Simulation summary

r²SCAN predicts that Ca8Co (space group Fm-3m) has an average volume per atom of 38.4 Å³/atom.

HSE06 predicts that Pb₄CdSe₂Te₃ (space group R3m) has an average volume per atom of 31.0 Å³/atom.

r²SCAN predicts that LaPt₂Pb₂ (space group P4/nmm) has an average volume per atom of 24.6 Å³/atom.

rev-vdW-DF2 gives AsCl₃ (space group R3̄) (at 4 GPa) an average volume per atom of 22.5 Å³/atom.

PBEsol predicts that Ce₂TiO₆ (space group P3̄m1) has an average volume per atom of 11.8 Å³/atom.

PBEsol gives Y₃Ru₂In (space group P4/mmm) an average volume per atom of 21.2 Å³/atom.

r²SCAN predicts that SnGe3Si6 (space group Imm2) has an average volume per atom of 22.1 Å³/atom.

PBEsol predicts that Mn₂Ti₃AlS₈ (space group R3̄m) has an average volume per atom of 18.0 Å³/atom.

r²SCAN gives CsRbNa₂Cd₂O₄ (space group C2) an average volume per atom of 18.6 Å³/atom.

MACE-MPA-0 (machine-learned potential) gives D03 Ni₃Sn (at 16 GPa) an average volume per atom of 12.0 Å³/atom. Experimentally, Ni3Sn (Fm-3m) at ambient pressure has a volume of 13.37 Å³/atom (diffraction).

PBEsol gives AlAsO4 (space group P21) an average volume per atom of 14.9 Å³/atom. As measured, AlAsO4 (P3121) has a volume of 13.61 Å³/atom (173 K, diffraction).

HISS predicts that Nb₃TiC₂Sn₂ (space group P3m1) has an average volume per atom of 15.3 Å³/atom.

SG4 predicts that Pb₄SnSe₅ (space group R3̄m) has an average volume per atom of 27.7 Å³/atom.

HSE06 predicts that BaSrScBiO₆ (space group R3) has an average volume per atom of 14.2 Å³/atom.

r²SCAN gives TaMoSi (space group P6̄2m) an average volume per atom of 15.3 Å³/atom.

PBEsol predicts that Ba₂LaSbO₆ (space group Fm3̄m) has an average volume per atom of 16.0 Å³/atom.

r²SCAN gives PdNiGe (space group P4/nmm) an average volume per atom of 13.5 Å³/atom.

r²SCAN predicts that LaCeCu2Si2 (space group P-3m1) has an average volume per atom of 20.9 Å³/atom.

PBEsol predicts that SnGe₂SiO₈ (space group Cmmm) (-1.6% uniaxial strain parallel to [010]) has an average volume per atom of 9.5 Å³/atom.

PBEsol predicts that Sr₃HfSnO₇ (space group I4mm) has an average volume per atom of 14.3 Å³/atom.

PET-MAD-S 1.6 (machine-learned potential) gives NbV₂Sb (space group Cmcm) an average volume per atom of 17.2 Å³/atom.

PBEsol predicts that Nb₂Co₂SiGe (space group P4̄m2) (+2.4% uniaxial strain parallel to [001]) has an average volume per atom of 14.8 Å³/atom.

r²SCAN gives Al₄PNSb₂ (space group I4̄2m) an average volume per atom of 20.9 Å³/atom.

PET-OMat-S (machine-learned potential) gives AgHg2GaTe4 (space group I-42m) (-0.75% biaxial strain in the (001) plane) an average volume per atom of 34.1 Å³/atom.